Simulation summary

A15 Nb3Au; r²SCANh; Debye temperature θD 330 K; vs lab value: Debye temperature 253 K (by calorimetry)
K2AgIn3Se6 in C2/c, #15; HSE06+D3; calculated band gap 2.18 eV